When Sn₂Ni₃CuAu in Cm is calculated with PET-OMat-S (machine-learned potential), the atomic volume is 16.2 Å^3/atom.
We ran r²SCAN+D3(BJ)-ATM on a neutral mercury-site vacancy (V_Hg) (site 3 of 3) in Zn₅Hg₃S₇Se in P3m1 (48-atom cell) (remark: doubtful: the moment doesn't fit the electron count, so bands are partly filled on this k-mesh) and found that its computed largest spacing between adjacent energy levels near the Fermi level is 0.841 eV and its computed energy separation between the highest filled and lowest empty states is 0.000 eV.
We ran r²SCAN+D3(BJ) on a neutral platinum-site vacancy (V_Pt) (next to 6 Se) in Pt₂TiSSe₅ in P3m1 (36-atom cell, from the pure elements) and found that its defect formation energy is 3.52 eV.
We ran hybrid DFT (HSE06) on an arsenic substitutional on tin (As_Sn) in Sn₂YCa in P4/mmm (1 in 16) and found that its average DOS within approximately ±0.4 eV of the Fermi level is 0.488 states/eV per atom.
We ran r²SCAN+D3(BJ)-ATM on a carbon substitutional on nitrogen (C_N) (next to 4 Al and 2 Ga) in Al₅Ga₂N₇ in C2/m (1 in 21) (remark: doubtful: the cell isn't fully relaxed) and found that its net spin magnetic moment per cell is 1 μ_B and its maximum atom-resolved spin moment is 0.347 μ_B.
When a (101̄0) slab of Zn₃PdY₃Ge₂ in P6̄2m (5.9 Å film) is calculated with DFT (r2SCAN), the average DOS within approximately ±0.2 eV of the Fermi level is 0.570 states/eV per atom.
When HfCo2BGe in I4mm is calculated with PBEsol+DMFT, the computed energy band gap is 0.00 eV.
When a scandium substitutional on tantalum (Sc_Ta) in TaS₂ in R3̄m (14.3% Sc) is calculated with HSE06+D3(BJ) (remark: doubtful: the cells may differ in a second way, such as a distortion that only some of them made, so their differences needn't come from the stated change), the average DOS within approximately ±0.4 eV of the Fermi level is 0.231 states/eV per atom.
We ran hybrid DFT (HSE06) on ZnNiCoGe in F4̄3m and found that its magnetic moment is 0.42 Bohr magnetons per atom.
When a (112̄0) slab of W₂NbZrN₄ in P6̄m2 (7.3 Å film) is calculated with hybrid DFT (HSE06), the computed energy band gap is 0.00 eV.
We ran hybrid DFT (HSE06) on an antimony substitutional on aluminum (Sb_Al) (site 1 of 2) in D022 Al₃Ti (1 in 27) and found that its ΔE_sub is 0.50 eV.
When a (110) slab of BiFeO₄ in I4₁md (7.3 Å film) is calculated with DFT (r2SCAN), the specific surface energy is 0.63 J/m².
When a neutral phosphorus antisite on the carbon site (P_C) (next to 3 Ti and 3 V) in VTi₃C₂P₂ in P3m1 (32-atom cell) is calculated with r²SCAN+D3(BJ), the average DOS within approximately ±0.4 eV of the Fermi level is 0.380 states/eV per atom.
When Ga₂In₅P₅As₂ in Imm2 is calculated with hybrid DFT (HSE06), the computed largest spacing between adjacent energy levels near the Fermi level is 1.107 eV and the computed energy separation between the highest filled and lowest empty states is 1.107 eV.
We ran hybrid DFT (HSE06) on the (001) surface of Pd4Ag in Immm (13.8 Å film) and found that its average DOS within approximately ±0.2 eV of the Fermi level is 0.903 states/eV per atom.
We ran r²SCAN+SOC on the (100) surface of ScAsTe in P4/nmm (9.7 Å film) and found that its average DOS within approximately ±0.2 eV of the Fermi level is 0.435 states/eV per atom.
When a bismuth substitutional on niobium (Bi_Nb) (site 1 of 2) in Nb₄TaHfN₆ in P6̄m2 (25% Bi) is calculated with optB88-vdW, the average DOS within approximately ±0.4 eV of the Fermi level is 0.273 states/eV per atom.
We ran r²SCAN+SOC on the (001) surface of Au3CuIn in Pmmn (15.6 Å film) and found that its vacuum work function is 4.24 eV.
When InAg₆Sb in I4/mmm is calculated with optB86b-vdW (remark: doubtful: it includes the strain energy of another functional's geometry), the formation enthalpy is 0.03 eV per atom.
When an aluminum substitutional on molybdenum (Al_Mo) in scheelite-type MoCaO₄ (25% Al) is calculated with hybrid DFT (HSE06), the computed largest spacing between adjacent energy levels near the Fermi level is 2.288 eV, the computed energy separation between the highest filled and lowest empty states is 0.916 eV, the net spin magnetic moment per cell is 3 μ_B and the maximum atom-resolved spin moment is 0.633 μ_B. When undoped MoCaO4 (tetragonal scheelite, I41/a) is measured, the band gap is 4.5 eV (single crystal, optical absorption).
We ran AM05 on a neutral phosphorus-site vacancy (V_P) (site 2 of 5) in Ga₅In₃P₈ in Amm2 (32-atom cell) (remark: doubtful: the moment doesn't fit the electron count, so bands are partly filled on this k-mesh) and found that its net spin magnetic moment per cell is 0.854 μ_B and its maximum atom-resolved spin moment is 0.197 μ_B.
We ran hybrid DFT (HSE06) on P substituting for O (3-fold site) in CaMgAsO4F in C2/c (6.25% P) and found that its unit-cell parameter a is 6.769 Å, its b lattice parameter is 9.045 Å, its length of lattice vector c is 7.223 Å, its average distance from the impurity site to its closest neighbour is 2.191 Å and its ΔV/V (per-atom volumes) is 4.239 %.
When a phosphorus substitutional on arsenic (P_As) in Ag₃AsS₄ in I4̄2m (1 in 5) is calculated with DFT (PBEsol) (remark: doubtful: the result may have an error that comes from the set-up or the analysis), the computed largest spacing between adjacent energy levels near the Fermi level is 0.455 eV.
When Ru₂CaC₂ in I4/mmm is calculated with DFT (PBEsol), the bulk modulus K is 119 GPa.
When the (11-20) surface of SrAgP in P63/mmc (4.4 Å film) is calculated with HISS (remark: doubtful: it includes the strain energy of another functional's geometry), the specific surface energy is 0.83 J/m².
We ran hybrid DFT (HSE06) on the (110) surface of VPd2Au2 in I4/mmm (7.8 Å film) and found that its average DOS within approximately ±0.2 eV of the Fermi level is 0.441 states/eV per atom.
When Si substituting for As (site 2 of 2) in Al8P5As3 in Cm (16.7% Si) is calculated with DFT (r2SCAN), the unit-cell parameter a is 12.92 Å, the b lattice parameter is 7.785 Å, the length of lattice vector c is 6.817 Å, the average bond length at the dopant site (4 nearest neighbors) is 2.434 Å and the ΔV/V (per-atom volumes) is 0.176 %.
When a (001) slab of WTi₄ in P2₁/m (13.8 Å film) is calculated with r²SCAN+SOC, the vacuum work function is 3.30 eV.
When a neutral hydrogen-site vacancy (V_H) in PdHf₂H₂ in I4/mmm (25-atom cell) is calculated with DFT (PBEsol), the average DOS within approximately ±0.4 eV of the Fermi level is 0.600 states/eV per atom.
We ran DFT (r2SCAN) on the (11-20) surface of CaHfO3 in R-3 (5.5 Å film) and found that its ionization potential is 6.17 eV.
We ran DFT (r2SCAN) on V₂O₃ in C2/m and found that its average DOS within approximately ±0.2 eV of the Fermi level is 0.577 states/eV per atom.
We ran PET-OMat-S (machine-learned potential) on Gd substituting for Hf (8-fold site) in Hf5Si3 in P63/mcm (1 in 20) and found that its ΔE_sub is 1.27 eV.